C4H2OS4 (P21/c): calculated and measured properties

Volume: calculated: r2SCAN+rVV10 14.46 Å³/atom | expt.: 15.27 Å³/atom (293 K, diffraction)